TiTa2Nb3N6 [P3m1] by DFT-r2SCAN -> electronic density of states near the Fermi level (within about 0.4 eV) 0.282 states/eV per atom
BaSrHf2Au4Bi4 [R3m], on the lattice of BaSrHf2Pt4Bi4 by DFT-PBE (remark: doubtful) -> electronic density of states near the Fermi level (within about 0.4 eV) 0.472 states/eV per atom
TiNbN2 [P2/m] by AM05 -> electronic density of states near the Fermi level (within about 0.4 eV) 0.438 states/eV per atom
ordered Ta0.5Nb0.5N [P-6] by LAK -> electronic density of states near the Fermi level (within about 0.4 eV) 0.100 states/eV per atom
Pt2Ni5 [R-3m], spins ferromagnetic by DFT-PBEsol -> electronic density of states near the Fermi level (within about 0.4 eV) 1.482 states/eV per atom, spin polarization near the Fermi level -59.97 %, max. atomic spin moment m_s 0.709 μ_B
Ni4Sb3S5 [R3] by DFT-PBEsol -> electronic density of states near the Fermi level (within about 0.4 eV) 0.526 states/eV per atom
PtSnV2Se8 [P3m1], ε_biax = -1% in the (0001) plane by rev-vdW-DF2 -> electronic density of states near the Fermi level (within about 0.4 eV) 0.499 states/eV per atom, spin polarization near the Fermi level 62.96 %, max. atomic spin moment m_s 1.287 μ_B, strain energy 1.679 meV atom⁻¹, mean in-plane stress σ_∥ (positive = tensile) -1.274 GPa
InAgO [Cmme] by DFT-PBEsol -> electronic density of states near the Fermi level (within about 0.4 eV) 0.127 states/eV per atom
MnPt5Ni6 [P4/mmm], ε_biax = +1% in the (001) plane by DFT-PBEsol -> electronic density of states near the Fermi level (within about 0.4 eV) 1.467 states/eV per atom, spin polarization near the Fermi level -22.42 %, max. atomic spin moment m_s 3.317 μ_B, strain energy 1.646 meV atom⁻¹, mean in-plane stress σ_∥ (positive = tensile) 1.963 GPa
PbSi5C5Sn [P3m1] by DFT (LDA) (remark: doubtful) -> electronic density of states near the Fermi level (within about 0.4 eV) 0.157 states/eV per atom
Nb3VO8 [Cmmm], uniaxial strain ε = -1.2% along [001] by DFT-PBEsol -> electronic density of states near the Fermi level (within about 0.4 eV) 0.456 states/eV per atom, spin polarization near the Fermi level 27.54 %, max. atomic spin moment m_s 1.783 μ_B, strain energy 1.387 meV atom⁻¹, longitudinal stress in uniaxial tension (+) or compression (−) -2.660 GPa
NbO2 [Pnma], lattice fixed to that of VO2 by DFT-r2SCAN -> electronic density of states near the Fermi level (within about 0.4 eV) 0.259 states/eV per atom
W3VO8 [C2/m] by WC -> electronic density of states near the Fermi level (within about 0.4 eV) 0.436 states/eV per atom
VWB4 [P-6m2] by WC -> electronic density of states near the Fermi level (within about 0.4 eV) 0.305 states/eV per atom
Ti6CN5 [P2/m] by DFT-PBE -> electronic density of states near the Fermi level (within about 0.4 eV) 0.381 states/eV per atom
WSiC2 [Cm] by SCAN -> electronic density of states near the Fermi level (within about 0.4 eV) 0.316 states/eV per atom
Pt2NiAg2Cu7 [Pmmm], ε_biax = -2.4% in the (001) plane by DFT-PBE -> electronic density of states near the Fermi level (within about 0.4 eV) 0.461 states/eV per atom, strain energy 6.864 meV atom⁻¹, mean in-plane stress σ_∥ (positive = tensile) -3.693 GPa
Ni3Ti-type HfPd3 by LDA (VWN) -> electronic density of states near the Fermi level (within about 0.4 eV) 0.154 states/eV per atom
Ti4Co3Ni5Sn4 [P-43m], lattice fixed to that of V4Co3Ni5Sn4 by DFT-PBE (remark: doubtful: the average over energy may be far from the value at the Fermi level itself, and can even change the other way) -> electronic density of states near the Fermi level (within about 0.4 eV) 0.856 states/eV per atom
Mn4Ni3Pd [Im-3m] by DFT-PBEsol -> electronic density of states near the Fermi level (within about 0.4 eV) 0.802 states/eV per atom, max. atomic spin moment m_s 3.271 μ_B
ordered PtGe0.5Si0.5 [Pm], at a pressure of 4 GPa by DFT-PBE -> electronic density of states near the Fermi level (within about 0.4 eV) 0.251 states/eV per atom
Hf2Zr3TiN6 [Cm], (001) biaxial strain, ε_∥ = +1.5%, ε_⊥ = 0 by DFT-PBE -> electronic density of states near the Fermi level (within about 0.4 eV) 0.358 states/eV per atom
ordered W0.75Mo0.25Te2 [Pm], under uniaxial strain of +2.25% in the [001] direction, other dimensions fixed by DFT-PBE -> electronic density of states near the Fermi level (within about 0.4 eV) 0.297 states/eV per atom
HfZrNb2O8 [P-4m2], +3% biaxial strain in the (001) plane by WC (remark: doubtful) -> electronic density of states near the Fermi level (within about 0.4 eV) 0.499 states/eV per atom
HfVO4 [Pmc21], uniaxial strain ε = +1% along [001] by DFT-PBE -> electronic density of states near the Fermi level (within about 0.4 eV) 0.193 states/eV per atom, spin polarization near the Fermi level 83.10 %, max. atomic spin moment m_s 1.130 μ_B
AuCu9Ga2 [P3m1] by DFT-PBE -> electronic density of states near the Fermi level (within about 0.4 eV) 0.305 states/eV per atom
Hf3CN2 [P2/m], +3% biaxial strain in the (100) plane by DFT-PBE -> electronic density of states near the Fermi level (within about 0.4 eV) 0.270 states/eV per atom
MnMoN2 [P-6m2], at a pressure of 12 GPa by DFT (LDA) -> electronic density of states near the Fermi level (within about 0.4 eV) 0.593 states/eV per atom, max. atomic spin moment m_s 1.913 μ_B
InSb-IV [Cmcm] by DFT-PBE -> electronic density of states near the Fermi level (within about 0.4 eV) 0.374 states/eV per atom
Sc2NbVAl4Sb4 [C222], ε_biax = +1.6% in the (010) plane by LAK -> electronic density of states near the Fermi level (within about 0.4 eV) 0.467 states/eV per atom
V3Se4 [C2/m], non-spin-polarized by LAK -> electronic density of states near the Fermi level (within about 0.4 eV) 0.734 states/eV per atom
NiMnSb [I-4m2] by DFT-PBEsol (remark: not the ground state) -> electronic density of states near the Fermi level (within about 0.4 eV) 0.573 states/eV per atom, max. atomic spin moment m_s 3.630 μ_B [experiment: NiMnSb (F-43m): ordered moment = 3.85 μB (for Mn, XMCD sum rules)]